When chalcopyrite CuBS2 (+0.5% axial strain in the [110] direction) is calculated with r2SCAN (remark: without LO-TO splitting), the maximum zone-center phonon frequency (no LO-TO splitting) is 654 1/cm.
When monoclinic Sr8PtAu intermetallic [C2/m] is calculated with PET-OMat-S (machine-learned potential), the bulk modulus B_0 is 14 GPa.
When tetragonal Sr3CaGa2 intermetallic [P4/mmm] is calculated with HSE06, the mean atomic volume is 35.9 Å³ per atom.
When thortveitite-type Lu2Si2O7 (biaxial ε_∥ = +3%, (100) plane) is calculated with DD-RSH-CAM+SOC, the calculated min. direct gap is 8.583 eV. Experimentally, unstrained Lu2Si2O7 (C2/m) has an optical gap of 7.15 eV (10 K, exciton peak in synchrotron VUV luminescence excitation).
When tetragonal Cs5AgI4 (cesium silver iodide) [I4/mmm] is calculated with PBEsol, the mean atomic volume is 55.1 Å³ per atom.
When Hf2Se3Te [P3m1] (-2.25% uniaxial strain along [1-100]) is calculated with rVV10, the density of states within about 0.2 eV of the Fermi energy is 0.205 states/eV per atom, the energy difference ΔE with respect to the unstrained lattice is 3.844 meV/atom and the uniaxial tensile stress (negative in compression) is -1.919 GPa.
We ran r2SCAN on rhombohedral NaRhBr6 (sodium rhodium bromide) [R-3] (remark: without LO-TO splitting) and found that its maximum zone-center phonon frequency (no LO-TO splitting) is 227 1/cm.
We ran r2SCAN-L on orthorhombic Zn3Si (zinc silicide) [Pmmm] (with the lattice vectors of Cu3Si) and found that its density of states within about 0.2 eV of the Fermi energy is 0.259 states/eV per atom and its avg. Fermi velocity v_F is 13.72 10⁵ m/s.
We ran rev-vdW-DF2 on Sr3STe2 [I4/mmm] (remark: doubtful) and found that its average electron effective mass is 0.36 m_e.
We ran PBEsol on rhombohedral In2Al5As4Bi3 [R3m] and found that its mean atomic volume is 28.0 Å³ per atom.
When InZnGa6 [P4/mmm] is calculated with WC, the density of states within about 0.2 eV of the Fermi energy is 0.341 states/eV per atom.
We ran LDA on BaCu2O2 [I41/amd] (+1.5% shear strain between [100] and [001]) and found that its energy difference ΔE with respect to the unstrained lattice is 0.187 meV/atom and its shear stress σ_s is 0.253 GPa.
When tetragonal NiAg2Si (nickel silver silicide) [I-4m2] is calculated with PBEsol, the formation energy from the elements is 0.11 eV/atom.
We ran r2SCAN on tetragonal Pd2PtAl3 intermetallic [P4/mmm] and found that its c-axis resistivity–mean free path product is 10.68 10⁻¹⁶ Ω m².
We ran EV93 on cubic HgZn3S4 (mercury zinc sulfide) [P-43m] and found that its orientationally averaged electronic relative permittivity ε_r,∞ is 5.931, its n_avg (long-wavelength limit, mean over directions) is 2.435 and its birefringence Δn (n_e − n_o) is 0.000.
When trigonal MoHgInF6 (molybdenum mercury indium fluoride) [P312] is calculated with PET-OMat-S (machine-learned potential), the mean atomic volume is 23.7 Å³ per atom.
When BaGeN2 [P4/nmm] is calculated with r2SCAN (remark: without LO-TO splitting), the maximum zone-center phonon frequency (no LO-TO splitting) is 710 1/cm.
When rhombohedral Ca4N2ClI [R-3m] is calculated with PBEsol+D3(BJ), the formation energy from the elements is -1.69 eV/atom.
We ran r2SCAN on orthorhombic CaZn2SiGe [Cmcm] (remark: doubtful: the cell and its end members may not have kept one structure) and found that its ΔE_mix vs. I4/mmm CaZn2Si2 and I4/mmm CaZn2Ge2 is 1.343 meV/atom.
We ran PET-MAD-S 1.6 (machine-learned potential) on cubic Al5AgS8 (aluminum silver sulfide) [F-43m] and found that its mean atomic volume is 18.5 Å³ per atom.
When rhombohedral Y3AlAs4 (yttrium aluminum arsenide) [R3m] is calculated with SevenNet-0 (machine-learned potential), the stiffness matrix element C44 is 8.57 GPa, the VRH Poisson's ratio is 0.390, the polycrystalline longitudinal sound velocity is 4.199 km/s, the polycrystalline transverse sound velocity is 1.783 km/s and the Θ_D (elastic) is 189.8 K.
When tetragonal Zr2InAl intermetallic [P4/mmm] (biaxial ε_∥ = +0.5%, (100) plane) is calculated with LDA, the density of states within about 0.2 eV of the Fermi energy is 0.714 states/eV per atom, the avg. Fermi velocity v_F is 3.943 10⁵ m/s, the energy difference ΔE with respect to the unstrained lattice is 0.600 meV/atom and the average in-plane stress (tensile positive) is 1.008 GPa.
When RbNaZrF6 [P312] is calculated with PET-MAD-S 1.6 (machine-learned potential), the mean atomic volume is 19.1 Å³ per atom.
When RuPdSi2 [Fm-3m] is calculated with SCAN+rVV10, the density of states within about 0.2 eV of the Fermi energy is 0.828 states/eV per atom and the avg. Fermi velocity v_F is 4.117 10⁵ m/s.